In5P2AsSb2 [I-4m2]; HSE06; calculated largest gap near EF 0.363 eV; calculated electronic gap between occupied and empty levels 0.363 eV
NaNbO3 [R3c], Hg substituting for Na, 1 in 8; PBEsol; calculated largest gap near EF 1.975 eV; calculated electronic gap between occupied and empty levels 0.168 eV [experiment: undoped NaNbO3 (Pbcm): band gap 3.4 eV (approximate typical value)]
cubic AgCl₆CoRb₂ [Fm-3m], tin atom occupying a cobalt lattice site, 1-in-4 replacement; HSE06; calculated largest gap near EF 1.702 eV; calculated electronic gap between occupied and empty levels 0.000 eV; net spin magnetisation per cell 7 μB; largest on-site spin moment 2.670 μB
rhombohedral Ag₂B₂MnO₆ [R-3], aluminum atom occupying a boron lattice site, 1-in-8 replacement; HSE06; calculated largest gap near EF 2.248 eV; calculated electronic gap between occupied and empty levels 2.248 eV; net spin magnetisation per cell 12 μB; largest on-site spin moment 3.068 μB
tetragonal CdF₆MgRb₂ [P4/mmm], bromine atom occupying a fluorine lattice site (next to 2 Cd), 1-in-18 replacement; r²SCAN+D3(BJ)-ATM; calculated largest gap near EF 4.962 eV; calculated electronic gap between occupied and empty levels 4.962 eV
rhombohedral FeLa₂NaO₆ [R-3], neutral iron antisite on the lanthanum site, 30-atom simulation cell; r²SCAN+rVV10; calculated largest gap near EF 1.278 eV; calculated electronic gap between occupied and empty levels 1.278 eV
chalcopyrite AgInS₂ [I-42d]; TASK; calculated largest gap near EF 1.612 eV; calculated electronic gap between occupied and empty levels 1.612 eV [experiment: band gap 1.9 eV (chalcopyrite, 298 K, low-temperature form)]
monoclinic AlGa₃P₂Sb₂ [C2], tellurium atom occupying a phosphorus lattice site, 1-in-8 replacement; HSE06; calculated largest gap near EF 1.489 eV; calculated electronic gap between occupied and empty levels 0.000 eV
orthorhombic AuKPRb [Amm2], tin atom occupying a phosphorus lattice site (4-fold site), 1-in-8 replacement; MGGAC; calculated largest gap near EF 0.875 eV; calculated electronic gap between occupied and empty levels 0.357 eV
B1 CaO, ruthenium atom occupying a calcium lattice site, 1-in-16 replacement; PBEsol (remark: doubtful); calculated largest gap near EF 1.720 eV [experiment: undoped CaO (Fm-3m): band gap 7.03 eV]
delafossite CuO₂Sc [R-3m], strontium atom occupying a scandium lattice site, 1-in-7 replacement; HSE06; calculated largest gap near EF 3.191 eV; calculated electronic gap between occupied and empty levels 0.000 eV; net spin magnetisation per cell 1 μB; largest on-site spin moment 0.186 μB [experiment: undoped CuO2Sc (3-layer polytype, R-3m): optical gap 3.88 eV (powder, UV-vis absorption spectra)]
fluorite CaF₂; PBE0-1/3; calculated largest gap near EF 11.15 eV; calculated electronic gap between occupied and empty levels 11.15 eV [experiment: band gap 12.1 eV]
In4Ga2Te3Se3 [P3m1], neutral Se vacancy (site 3 of 3), 36-atom cell; r²SCAN+rVV10; calculated largest gap near EF 0.444 eV; calculated electronic gap between occupied and empty levels 0.444 eV
hexagonal NaO [P6₃/mmc], nitrogen atom occupying an oxygen lattice site, 1-in-16 replacement; HSE06 (remark: doubtful: the run may have ended in a false, metastable or unconverged electronic or spin state); calculated largest gap near EF 1.128 eV; calculated electronic gap between occupied and empty levels 0.921 eV
FrRb2Ag3As2 [R-3m], Se substituting for As, 1 in 8; r²SCAN; calculated largest gap near EF 1.537 eV; calculated electronic gap between occupied and empty levels 0.000 eV
cubic Ba₂CdO₆Te [Fm-3m], neutral cadmium antisite on the barium site, 30-atom simulation cell; r²SCAN+D3(BJ) (remark: doubtful: the cell's symmetry or starting geometry may have kept it from a lower structure); calculated largest gap near EF 1.618 eV; calculated electronic gap between occupied and empty levels 1.618 eV [experiment: undoped Ba2CdO6Te (I4/m): band gap 3.3 eV (powder, diffuse reflectance)]